[r2SCAN] KNaMgTiO₄ (space group I-4, no. 82): atomic volume = 14.6 Å³ per atom
[r2SCAN with spin-orbit coupling] Cu2Ga2Te3S (space group C2): spin-orbit split-off energy Δ_SO (r2SCAN) = 0.388 eV, VBM spin splitting (r2SCAN) = 8 meV, α_R (VBM, r2SCAN) = 0.53 eV Å, uniaxial share of the spin texture around the valence band maximum, calculated with r2SCAN = 77 %, overall proportion of VBM spin polarization along one axis from r2SCAN = 74 %
[HSE06] LiBaVO₄ (space group I-4, no. 82): calculated smallest direct gap = 5.66 eV
[Boltzmann equation in PET-MAD, on a structure that the potential relaxed and DFT didn't] RbInO2 (space group R-3m), temperature: 300: mean lattice thermal conductivity κ_L at room temperature (BTE, machine learning potential) = 8.87 W/mK, lattice contribution to the thermal conductivity at room temperature, maximum over all directions (Boltzmann transport, machine-learnt potential) = 9.83 W/mK, MLIP-BTE phonon thermal conductivity at room temperature, minimised over all directions = 6.95 W/mK, κ_ph anisotropy ratio (max/min, 300 K, MLFF + BTE) = 1.41, average isotopically pure lattice thermal conductivity at room temperature (BTE, machine-learning potential) = 8.93 W/mK, average phonon linewidth-to-frequency ratio at room temperature from the Boltzmann transport equation with a machine-learned interatomic potential = 2.2 %
[r2SCAN+rVV10] CsHgScSe₃ (space group P2₁/m, no. 11): atomic volume = 29.8 Å³ per atom
[r2SCAN+rVV10] IrBr3 (space group C2/m) (remark: without LO-TO splitting): highest optical phonon frequency at Γ = 225 1/cm
[PBEsol with the coupling to phonons] KGa2 (space group Imma): Sommerfeld coefficient = 8.82 mJ/(mol K²)
[r2SCAN] Y2C2HCl (space group Cm): atomic volume = 16.4 Å³ per atom
[anisotropic Eliashberg theory in PBEsol] Sc₂Ti₂NbC₂N₃ (space group R-3m, no. 166): T_c obtained by solving the anisotropic Eliashberg equations = 2.2 K
[GW (G0W0@r2SCAN)] NaVO2(OH)2 (space group Fdd2): calculated energy band gap = 6.66 eV
[HSE06] LiAuF₄ (space group I4/mcm, no. 140): calculated smallest direct gap = 3.95 eV
[r2SCAN+rVV10] α-Zn₂V₂O₇: pressure coefficient of the mean refractive index = 19.17 10⁻³ per GPa, max. stress optical coefficient (SOC) = 11.2 per TPa, max. AOFM for longitudinal acoustic waves = 26.62 10⁻¹⁵ s³/kg, maximum n⁷p²/(ρv) for Brillouin scattering = 708.1 10⁻⁹ m² s/kg
[r2SCAN+rVV10] NaI (space group P6₃/mmc, no. 194): lowest optical phonon frequency at Γ = 41 1/cm, top of the phonon spectrum at Γ with the LO–TO correction applied = 183 1/cm, average frequency ω_avg of the polar lattice vibrations = 130 1/cm
[r2SCAN] IrO₂Cl (space group Cmcm, no. 63): atomic volume = 17.1 Å³ per atom
[r2SCAN] Li₂NiRu₃Si₂ (space group R3m, no. 160): ΔH_f = -0.41 eV per atom
[r2SCAN] NaZn₃ScS₅ (space group P-3m1, no. 164): net magnetic moment μ = 0.00 μB/atom
[r2SCAN] Mg₂PtSi (space group P6₃/mmc, no. 194): ΔH_f = -0.47 eV per atom
[r2SCAN, for the best-conducting or the mean polarisation] BiThTe (space group P4/nmm, no. 129): energy ħω_pl of the lowest plasma resonance (highest-conductivity or mean polarisation) = 15.74 eV
[BEEF-vdW] AlPS (space group Pnma, no. 62): atomic volume = 23.4 Å³ per atom
[r2SCAN+rVV10] CuP₄S₃Br (space group P-1, no. 2): density = 2.87 g/cm3, decomposition energy (negative if stable) = -1 meV atom⁻¹, cohesive energy = 3.48 eV per atom
[r2SCAN+rVV10] Ca₃ZrN₄ (space group I4/mmm, no. 139): atomic volume = 14.1 Å³ per atom
[r2SCAN+rVV10] defect pyrochlore AgSbO₃: calculated energy band gap = 0.95 eV [experiment: optical gap 2.3 eV (at room temperature, by spectroscopic ellipsometry, on a polished pressed pellet)]
[HSE06] Ca₃PbS₄ (space group Cmmm, no. 65): calculated energy band gap = 3.11 eV
[r2SCAN+rVV10] CsInI₃ (space group Pm-3m, no. 221): ΔH_f = -1.08 eV per atom